First-principles data

| Compound | Symmetry | Case | measured | Method | E_form [eV atom⁻¹] |
|---|---|---|---|---|---|
| MnNbOF5·4H2O | P21 | - | - | r2SCAN+U+rVV10 | -1.93 |
| Mg2Ni3Si Laves phase | - | - | - | r²SCAN | -0.44 |
| TiV2B | Cmcm | spin polarisation off | - | r²SCAN | -0.41 |
| Pb4ZnTiNb2O12 | Pma2 | no spin | - | r²SCAN | -2.22 |
| Cu30Si2H | P4/mmm | no spin | - | r²SCAN | 0.00 |
| monoclinic RbTaO3 | - | - | - | HSE | -2.69 |
| Cd2SbI | Pna21 | - | - | r2SCAN+rVV10 | -0.27 |
| CaFe2Si4O12 | C2 | - | - | r2SCAN+U | -2.80 |
| Ca2Pt2Sn | C2/c | - | - | r2SCAN+rVV10 | -1.01 |
| PrVO4 | P21/c | - | - | r2SCAN+rVV10 | -3.25 |
| TiTaSe | P4/nmm | - | - | r2SCAN+rVV10 | -0.86 |
| jervisite (NaScSi2O6) | - | - | - | r²SCAN | -3.16 |
| As2TeSe2 | R-3m | - | - | optB86b-vdW | -0.05 |
| Heusler Ni2HfAl | Fm-3m | - | formation enthalpy -232.8 kJ/mol (high-temperature direct synthesis calorimetry) | GGA-PBEsol | -0.64 |
| Ni4Cu5 | I4/mmm | - | - | GGA-PBEsol | 0.02 |
| Ti2NbBi | P42/mmc | - | - | GGA-PBEsol | -0.11 |
| BaPd6Ga4 | P-6m2 | - | - | r²SCAN | -0.70 |
| Ta3Pt | Pm-3n | - | - | r²SCAN | -0.46 |
| ZrRhGa | P-62m | - | - | r²SCAN | -0.90 |
| Ag16Ga7Al8SbS32 | P1 | spin polarisation off | - | r2SCANh | -0.77 |
| Ba8Nb7WO28 | P1 | - | - | r²SCAN | -3.01 |
| YCu2Zn9 | I41/amd | - | - | GGA-PBEsol | -0.25 |
| Na4GaTiSi2O8(PO4) | Cc | - | - | r²SCAN | -2.63 |
| ScNi5 | P6/mmm | - | - | r²SCAN | -0.26 |